{"formula": "LiAg7", "sg": "Fm-3m", "xc": "vdW-DF-cx", "density of states within about 0.4 eV of the Fermi level [states/eV per atom]": 0.289}
{"formula": "Si3GeO8", "sg": "C2", "case": "neutral Ge-on-Si antisite defect (site 2 of 2), supercell of 24 atoms", "xc": "DFT (PBE)", "mean outward shift of the defect site's first shell of neighbours [Å]": 0.123, "largest shift of a host atom [Å]": 0.167}
{"formula": "ilmenite-type LiTaO3", "experiment": "LiTaO3 (R3c): band gap 4.5 eV (UV absorption edge)", "xc": "hybrid DFT (HSE06)", "theoretical band gap [eV]": 6.0}
{"formula": "(010)-oriented In3Ga2P3As2 surface", "sg": "Imm2", "case": "t_film = 4.1 Å", "xc": "DFT (PBEsol)", "mean distance to the nearest neighbour [Å]": 2.419, "distance between the film's outermost nuclei [Å]": 5.492, "shortest distance between two atoms [Å]": 2.289}
{"formula": "NiAs-type ZrTe", "sg": "P63/mmc", "case": "I substituting for Te, 1 in 18", "xc": "PET-OMat-S (machine-learned potential)", "substitution energy [eV]": 1.2}
{"formula": "RuRh3Ni2", "sg": "C2/m", "xc": "DFT (PBE)", "remark": "doubtful: it includes the strain energy of another functional's geometry", "energy of formation [eV per atom]": 0.1}
{"formula": "(010)-oriented FeNiB2 surface", "sg": "Pmc21", "case": "t_film = 7.8 Å", "xc": "DFT (PBE)", "remark": "doubtful", "work function [eV]": 5.1}
{"formula": "YInN2", "sg": "P4/nmm", "xc": "DFT (PBE)", "lattice constant a [Å]": 3.443, "lattice constant c [Å]": 9.420, "density [g/cm³]": 6.893, "mean distance to the nearest neighbour [Å]": 2.308, "shortest distance between two atoms [Å]": 2.247}